{"compound": "orthorhombic magnesium silicon nitride", "space_group": "Pna21, #33", "method": "GW (G₀W₀@r2SCAN)", "calculated minimum direct energy gap [eV]": 6.73, "QP renormalization factor Z_VBM": 0.80, "quasi-particle pole strength at the conduction band bottom": 0.83, "experimental value": "MgSiN2 (Pna21): smallest direct gap 6.35 eV (film, optical transmittance)"}
{"compound": "Hf9W4Co", "space_group": "P63/mmc, #194", "method": "DFT-r2SCAN", "average volume per atom [Å³/atom]": 19.6}
{"compound": "TiPd2Au3", "space_group": "P21/m", "method": "DFT-r2SCAN", "average QTAIM charge of Ti [e]": 1.61, "average QTAIM charge of Pd [e]": -0.24, "average QTAIM charge of Au [e]": -0.38}
{"compound": "Ta4MnCo", "space_group": "I422, #97", "method": "DFT-r2SCAN", "resistivity–mean free path product along the worst axis [×10⁻¹⁶ Ω m²]": 15.7, "transport spin polarization P_t [%]": 17}
{"compound": "La3TiBi5", "space_group": "P63/mcm, #193", "method": "r2SCAN+rVV10", "Ti–Bi nearest-neighbor distance [angstrom]": 2.93, "Bi–Bi nearest-neighbor distance [angstrom]": 3.23, "La–Bi nearest-neighbor distance [angstrom]": 3.27}
{"compound": "Y2AuZn2", "space_group": "C2/m", "method": "DFT-r2SCAN", "interband contribution to ε_2 at 3 eV": 6.4, "interband contribution to ε_2 at 5 eV": 6.6}
{"compound": "Sr2OsO5(OH)", "space_group": "P1, #1", "method": "DFT-r2SCAN", "magnitude of the Os spin magnetic moment with spin-orbit coupling [μB]": 0.34}
{"compound": "HfPSe", "space_group": "Immm, #71", "method": "DFT-r2SCAN", "Hf 5d contribution to N(E_F) in states per eV per Hf atom": 0.19, "P 3p contribution to N(E_F) in states per eV per P atom": 0.14, "Se 4p contribution to N(E_F) in states per eV per Se atom": 0.072}